compound; space group; case; method; volume per atom [A^3/atom]; experiment
Tl₂Hg₃Te₄; C2/c; -; r²SCANh; 34.1; volume 31.42 Å³/atom (293 K, diffraction)
Cu₃Pb; Pmmn; -; r2SCAN meta-GGA; 15.6; -
Ba₂GeAs₂; P2₁/c; -; r2SCAN meta-GGA; 31.8; -
Fe4CoIn2; R-3m; -; r2SCAN meta-GGA; 14.1; -
Mg₄Te₃S; Pmm2; -; r²SCAN+rVV10; 30.3; -
Hg12Be3OSe15; P1; no spin; r²SCAN+rVV10; 25.4; -
Mg₂CdSe₃; P6₃mc; -; r²SCAN+rVV10; 26.8; -
Mn₄Fe₃Al₂; P-1; -; r2SCAN meta-GGA; 13.3; -
Ge₅Se₇; C2/m; -; r²SCAN+rVV10; 23.2; -
Sr₇MgAl₁₆Si₁₆O₆₄; P1; spin polarization neglected; r2SCAN meta-GGA; 13.5; -
CuNb2CS2; P3m1; -; r2SCAN meta-GGA; 14.7; -
MgSc₂Si₂O₈; P2₁/c; -; r2SCAN meta-GGA; 11.7; -